## MgIr2O4 in Fd-3m, (001) in-plane biaxial strain of +3%
DFT (PBE) results
lowest optical phonon at the zone centre (negative if imaginary): 125.0 cm⁻¹

## AsGaAlP3 in Imm2
PET-MAD-S 1.6 (machine-learned potential) results
lowest optical phonon at the zone centre (negative if imaginary): -53.00 cm⁻¹

## Si in Ia-3, +1% biaxial strain in the (001) plane
DFT (PBE) results
lowest optical phonon at the zone centre (negative if imaginary): 154.5 cm⁻¹

## In3Ga in Cmmm
PET-OMat-S (machine-learned potential) results
lowest optical phonon at the zone centre (negative if imaginary): 27.79 cm⁻¹

## Ga in Cmce, -3.6% biaxial strain in the (001) plane, other dimensions held
RPBE results
lowest optical phonon at the zone centre (negative if imaginary): 53.08 cm⁻¹

## SiGe in R-3m, +1% biaxial strain in the (0001) plane, other dimensions held
GFN1-xTB (tight binding) results
lowest optical phonon at the zone centre (negative if imaginary): 66.61 cm⁻¹

## cubic ScN, (111) in-plane biaxial strain of +3%
DFT (PBE) results
lowest optical phonon at the zone centre (negative if imaginary): 223.3 cm⁻¹

## Li2MnN2 in P-3m1, -1.5% uniaxial strain along [1-100]
DFT (PBEsol) results
lowest optical phonon at the zone centre (negative if imaginary): 312.0 cm⁻¹

## Al2PAs in R3m, +3% biaxial strain in the (0001) plane
DFT (PBEsol) results
lowest optical phonon at the zone centre (negative if imaginary): 87.83 cm⁻¹
mean electronic relative permittivity: 9.175

## RuNiAl2 in P4/mmm, +0.8% biaxial strain in the (001) plane
DFT (PBE) results
lowest optical phonon at the zone centre (negative if imaginary): 154.2 cm⁻¹

## YAlN2 in P-6m2
PET-OMat-S (machine-learned potential) results
lowest optical phonon at the zone centre (negative if imaginary): -330.8 cm⁻¹

## LaAl2Ge2 in P-3m1, (0001) in-plane biaxial strain of -0.75%
DFT (PBE) results
lowest optical phonon at the zone centre (negative if imaginary): 94.73 cm⁻¹

## chalcopyrite BeSnAs2, uniaxially strained by +1% along [110]
PET-OMAD-S+D3(BJ) (machine-learned potential) results
lowest optical phonon at the zone centre (negative if imaginary): 70.21 cm⁻¹

## InAlP2 in P-4m2, (001) in-plane biaxial strain of -0.5%
DFT (PBE) results
lowest optical phonon at the zone centre (negative if imaginary): 99.36 cm⁻¹
mean electronic relative permittivity: 9.421
long-wavelength refractive index (mean over directions): 3.069
observed: InAlP2 (alloy, F-43m): refractive index = 2.9251 (film, at 1735.21 nm, spectroscopic ellipsometry at 1.735 µm)

## SmTe in P63/mmc, starting from the NiAs-type structure
PET-OMat-S (machine-learned potential) results
lowest optical phonon at the zone centre (negative if imaginary): 94.49 cm⁻¹

## SnPb2S3 in Immm, +4.5% biaxial strain in the (001) plane, other dimensions held
DFT (PBEsol) results
lowest optical phonon at the zone centre (negative if imaginary): -109.0 cm⁻¹

## Lu2YAl3O9 in Cmmm
SevenNet-l3i5 (machine-learned potential) results
lowest optical phonon at the zone centre (negative if imaginary): -225.3 cm⁻¹

## WSnS4 in Imma
DFT (PBEsol) results
lowest optical phonon at the zone centre (negative if imaginary): -45.72 cm⁻¹

## Cu2WS4, atomically thin sheet, under an in-plane biaxial strain of +4%
DFT (r2SCAN) results
remark: doubtful
lowest optical phonon at the zone centre (negative if imaginary): 107.2 cm⁻¹

## SnSiO4 in Cmmm, -0.5% biaxial strain in the (010) plane
SevenNet-l3i5 (machine-learned potential) results
lowest optical phonon at the zone centre (negative if imaginary): 136.1 cm⁻¹

## NbRuCoAl in P4mm
DFT (r2SCAN) results
lowest optical phonon at the zone centre (negative if imaginary): 160.9 cm⁻¹

## WTiO4 in I-4m2, +2% biaxial strain in the (001) plane
PET-MAD-S 1.6 (machine-learned potential) results
lowest optical phonon at the zone centre (negative if imaginary): 103.4 cm⁻¹

## Ba2NbRuO6 in Fm-3m
SevenNet-l3i5 (machine-learned potential) results
lowest optical phonon at the zone centre (negative if imaginary): 106.9 cm⁻¹

## LaAgOSe in P3m1
DFT (PBEsol) results
lowest optical phonon at the zone centre (negative if imaginary): 46.19 cm⁻¹

## tetragonal BaTiO3, sheared by +5.4% between the [110] and [001] axes
DFT (PBEsol) results
remark: doubtful: the cells may differ in a second way, such as a distortion that only some of them made, so their differences needn't come from the stated change
lowest optical phonon at the zone centre (negative if imaginary): 154.7 cm⁻¹
mean electronic relative permittivity: 5.906
long-wavelength refractive index (mean over directions): 2.430
observed: unstrained BaTiO3 (P4mm): electronic permittivity = 5.76 (square of refractive index), refractive index = 2.4 (average)

## B2PN in P-4m2
DFT (PBE) results
lowest optical phonon at the zone centre (negative if imaginary): 410.1 cm⁻¹

## Ge in Ia-3
Tersoff (force field) results
lowest optical phonon at the zone centre (negative if imaginary): 112.5 cm⁻¹

## GeSi3 in R3m, (0001) in-plane biaxial strain of -2.4%
MACE-MPA-0 (machine-learned potential) results
lowest optical phonon at the zone centre (negative if imaginary): 101.1 cm⁻¹

## HfZr3S8 in Amm2
MACE-MPA-0+D3(BJ) (machine-learned potential) results
lowest optical phonon at the zone centre (negative if imaginary): 50.12 cm⁻¹

## B2Al3P4As in R3m
PET-MAD-S 1.6 (machine-learned potential) results
lowest optical phonon at the zone centre (negative if imaginary): 69.45 cm⁻¹

## ScBi2AlO6 in R3
SevenNet-l3i5 (machine-learned potential) results
lowest optical phonon at the zone centre (negative if imaginary): 86.33 cm⁻¹

## HfSeS in P-3m1, (0001) in-plane biaxial strain of +3%
r²SCAN+rVV10 results
lowest optical phonon at the zone centre (negative if imaginary): 15.08 cm⁻¹